Formula  Symmetry  System  Theory  Remark  Result  expt.
hafnium silicate  Cmmm, No. 65  -  PET-OMat-S+D3(BJ) (machine-learned potential)  -  lowest optical phonon at the zone centre (negative if imaginary) 135.3 cm⁻¹  -
FeS₂Se₂Ta  P-6m2, No. 187  -  LDA  -  density of states within about 0.2 eV of the Fermi level 0.698 states/eV per atom; spin polarisation near the Fermi level -13.39 %; largest spin moment on one atom 1.544 μB  -
silver aluminum telluride  Pm, No. 6  -  PBEsol  -  formation energy 0.01 eV per atom  -
CrFKO₂  P2₁/m, No. 11  -  PBE+U  -  formation energy -2.06 eV per atom  -
O₆SnSr₂Zr  I4/m, No. 87  (110) in-plane biaxial strain of -1%  PBE  -  calculated smallest direct gap 3.726 eV  -
Ag₃Ga₃Sn₂  Pmm2, No. 25  pressurized to 2 GPa  PBE  -  volume 20.2 Å³ per atom  -
Co₃Ni₂Si₁₀  C2/m, No. 12  under +0.75% shear between [010] and [001]  LDA  -  mean distance to the nearest neighbour 2.277 Å; shortest distance from Co to its first shell of neighbours 2.262 Å; longest distance from Co to its first shell of neighbours 2.310 Å  -
Al₃InO₆  Cm, No. 8  -  PBE+D3(BJ)  -  calculated band gap 2.92 eV  -
NbO₈Rb₃  I-42m, No. 121  (100) in-plane biaxial strain of -1%  r2SCAN  doubtful  hole mass (harmonic mean over directions) 4.383 m_e  -
β-cobalt aluminide  -  -  PBEsol  -  Drude plasma energy (mean over directions) 4.067 eV; resistivity times mean free path, ρλ (mean over directions) 16.73 10⁻¹⁶ Ω m²; Poisson's ratio (Hill average) 0.246; longitudinal speed of sound in a polycrystal 7.458 km/s; transverse speed of sound in a polycrystal 4.329 km/s; elastic Debye temperature 638.4 K  Debye temperature 630 K (calorimetric, adiabatic low-temperature calorimetry)
Pt3SeS5  -  sheet, +1.5% biaxial strain in its plane  PBE  doubtful  ionization potential 6.32 eV  -
NbO₁₀Ta₂V  Pm, No. 6  -  PBE  doubtful  mean electron effective mass 1.98 electron masses  -
BST50  Fm-3m, No. 225  ε_biax = +1.5% in the (110) plane, all other strains zero  PBE  -  calculated band gap 1.65 eV  Ba0.5Sr0.5TiO3 (alloy, Pm-3m): optical gap 3.96 eV (film)
HgNaSc₂Te₄  P4/mmm, No. 123  -  PBE  -  density 6.141 g/cm³; mean distance to the nearest neighbour 3.013 Å; lattice constant a 6.026 Å; lattice constant c 6.135 Å; mean distance from the Hg site to its 6 nearest neighbours 3.031 Å  -
lanthanum lutetium oxide  P-3m1, No. 164  pressurized to 3 GPa  PBE  -  calculated band gap 3.28 eV  LaLuO3 (Pnma): optical gap 5.6 eV (at an unstated temperature, on a single crystal)
AlBN2  P3m1  -3.6% biaxial strain in the (0001) plane, other dimensions held  PBE  -  energy relative to the unstrained cell 42.41 meV/atom; mean in-plane stress, positive in tension -24.28 GPa  -
BrCl₃Zn₂  P3m1, No. 156  -  PBE+D3(BJ)  -  volume 22.3 Å³ per atom  -
corundum-type In2O3  R-3c  -  r²SCAN+D4  doubtful: it includes the strain energy of another functional's geometry  formation energy -1.91 eV per atom  formation enthalpy -925.92 kJ/mol (α, 298 K)
GeSb2Te4  I-4m2  -  PBE  -  formation energy -0.01 eV per atom  GeSb2Te4 (layered tetradymite-like, R-3m): formation enthalpy -79.14 kJ/mol, or -0.1172 eV/atom (298 K, silver-saturated, extrapolated from 455-505 K, EMF of galvanic cells)
Co₃Fe₂MnNi₂  Pmmm, No. 47  -  LDA  -  density of states within about 0.2 eV of the Fermi level 1.325 states/eV per atom; spin polarisation near the Fermi level 2.63 %; largest spin moment on one atom 2.498 μB  -
Co₆TiW  P-6m2, No. 187  -  PBE  -  calculated band gap 0.00 eV  -
alpha2-trititanium aluminide  -  -  LDA  -  lowest optical phonon at the zone centre (negative if imaginary) 135.1 cm⁻¹  -
K₂Se₅Sn₂  C2/c, No. 15  pressurized to 1.5 GPa  r2SCAN  -  longest distance from K to its first shell of neighbours 4.174 Å; change in volume -5.680 %  -
VBr3  -  sheet  PBE  -  net magnetic moment 0.50 μB per atom  -